DFT results

- Sc3Al2N5 in C2/m, -3% biaxial strain in the (100) plane: DFT-LDA theoretical smallest direct gap 1.181 eV
- MnFePtCo in Pmmm: SevenNet-l3i5 (machine-learned potential) bulk modulus 193 GPa
- ordered Cd0.5Zn0.5Te in P3m1, pressurized to 1.5 GPa: DFT (PBEsol) lattice constant a 4.372 Å, lattice constant c 7.262 Å, density 5.981 g/cm³, mean distance to the nearest neighbour 2.653 Å, shortest distance from Cd to its first shell of neighbours 2.749 Å, longest distance from Cd to its first shell of neighbours 2.770 Å
- W2HfCN2 in I4/mmm: DFT-LDA theoretical band gap 0.00 eV
- Co2Ni2Cu4Al7 in P3m1, biaxially strained by -2.4% in the (0001) plane: MACE-MPA-0 (machine-learned potential) energy relative to the unstrained cell 13.57 meV/atom, mean in-plane stress, positive in tension -6.618 GPa
- TiIrSi2 in P4/mmm: DFT (PBEsol) density of states within about 0.2 eV of the Fermi level 0.521 states/eV per atom, mean Fermi velocity 4.270 10⁵ m/s
- double perovskite Ba2CoWO6, biaxially strained by +0.75% in the (001) plane: DFT (PBEsol) density 7.847 g/cm³, mean distance to the nearest neighbour 2.128 Å, shortest distance from Ba to its first shell of neighbours 2.835 Å, longest distance from Ba to its first shell of neighbours 2.858 Å, strain normal to the (001) plane -0.876 %
- HfZr2N3 in Immm, -1% biaxial strain in the (100) plane: PET-OMat-S (machine-learned potential) volume 11.8 Å³/atom
- stannite-type Cu2HgSiTe4: DFT (PBEsol) formation energy -0.06 eV/atom
- V2O5 in I4/mmm: DFT (PBEsol) density of states within about 0.2 eV of the Fermi level 0.301 states/eV per atom
- ordered InAs0.5P0.5 in P-4m2, -1% [001] uniaxial strain: DFT (PBE) theoretical band gap 0.00 eV
- YInAl2O6 in P-3m1, using the ScInAl2O6 cell parameters: DFT (PBEsol) mean distance to the nearest neighbour 1.907 Å, mean distance from the Y site to its 6 nearest neighbours 2.179 Å
- TaTe2 in R-3m: r²SCAN+rVV10 volume 27.8 Å³/atom; vs expt.: TaTe2 (C2/m): volume = 26.32 Å³/atom (diffraction)
- YInSe2Cl2, isolated sheet, using the YInTe2Cl2 cell parameters: HSE06@PBE theoretical band gap 3.27 eV
- Hf4Ru2BN in P-3m1: DFT (PBE) density 12.69 g/cm³, mean distance to the nearest neighbour 2.434 Å, lattice constant a 3.201 Å, lattice constant c 13.87 Å, mean distance from the Ru site to its 12 nearest neighbours 2.981 Å
- K2NiF4-type Sr2SnO4 in I4/mmm, (001) biaxial strain, ε_∥ = +1.5%, ε_⊥ = 0: HSE06@PBE theoretical smallest direct gap 4.283 eV; vs expt.: unstrained Sr2SnO4 (Cmce): optical gap = 4.6 eV (roughly, at an unstated temperature, by optical absorption)
- Ga5AlP4As2 in Cm, biaxially strained by -4.5% in the (100) plane: DFT (PBEsol) energy relative to the unstrained cell 38.57 meV/atom, mean in-plane stress, positive in tension -6.822 GPa
- LiAu in R-3m: SCAN density of states within about 0.2 eV of the Fermi level 0.283 states/eV per atom, mean Fermi velocity 10.32 10⁵ m/s
- TiGeO4 in Pnc2: HSE03 theoretical smallest direct gap 4.133 eV
- LaYAl2O6 in P4/mmm: DFT (PBE) (remark: doubtful) hole mass (harmonic mean over directions) 0.855 m_e
- c-HfO2: GW (G₀W₀@PBE) theoretical smallest direct gap 5.218 eV; vs expt.: HfO2 (monoclinic, P21/c): smallest direct gap = 5.61 eV (powder, 300 K, diffuse reflectance)
- orthorhombic ZnSiN2, biaxially strained by +2.4% in the (010) plane: MACE-MPA-0 (machine-learned potential) energy relative to the unstrained cell 13.84 meV/atom, mean in-plane stress, positive in tension 8.565 GPa
- HfTiV2O8 in Cm: r2SCAN meta-GGA (remark: doubtful) mean electron effective mass 3.46 m_e
- ordered Hf0.5Ti0.5N in P-6m2, biaxially strained by -2% in the (10-10) plane: DFT (PBEsol) volume 10.3 Å³/atom